Computed values

| formula | space group | system | observed | method | remark | enthalpy of formation [eV atom⁻¹] |
|---|---|---|---|---|---|---|
| delta-AuSn | P6₃/mmc, #194 | - | formation enthalpy -0.158 eV per atom (at 273 K, by metal solution calorimetry) | DFT (LDA) | - | -0.23 |
| monoclinic Mg₃SeTe₂ | C2/m, #12 | - | - | LAK | doubtful: it includes the strain energy of another functional's geometry | -0.92 |
| orthorhombic GeSn | Imm2, #44 | - | - | DFT (r2SCAN) | doubtful: it includes the strain energy of another functional's geometry | 0.08 |
| B20 RhSn | - | - | - | optB88-vdW | doubtful: it includes the strain energy of another functional's geometry | -0.15 |
| monoclinic NbS₄W | Pm, #6 | 2D sheet, layer count 1 | - | PBE+D3(BJ) | - | -0.95 |
| tetragonal GeHfO₈SiSn | I-4m2, #119 | - | - | MS2 | doubtful: it includes the strain energy of another functional's geometry | -2.36 |
| hexagonal moly disilicide | - | - | MoSi2 (phase not stated): formation enthalpy -31.4 kcal/mol, or -0.454 eV/atom (298 K, listed as formation energy) | DFT (r2SCAN) | doubtful: it includes the strain energy of another functional's geometry | -0.43 |
| monoclinic Al₃AsGaIn₂Sb₅ | Cm, #8 | - | - | PET-OMat-S (machine-learned potential) | - | -0.15 |
| W2HfTiO8 | Pmmm | - | - | DFT (r2SCAN) | - | -2.70 |
| monoclinic CoNi₂PtSi₄ | P2₁/m, #11 | - | - | SevenNet-0 (machine-learned potential) | - | -0.56 |
| monoclinic Na₅O₆Re | C2/m, #12 | - | - | DFT (PBEsol) | - | -1.76 |
| In5GaSe6 | - | sheet | - | DFT (PBE) | - | -0.53 |
| tetragonal GeHfO₈TiZr | I-4, #82 | - | - | SCAN | - | -3.25 |
| Sr2HfRuO6 | I4/m | - | - | rSCAN | doubtful: it includes the strain energy of another functional's geometry | -2.92 |
| monoclinic Mo₂W₃ | C2/m, #12 | - | - | PET-OMAD-S (machine-learned potential) | - | 0.00 |
| trigonal copper indium oxide | P3m1, #156 | - | - | SevenNet-0 (machine-learned potential) | - | -0.91 |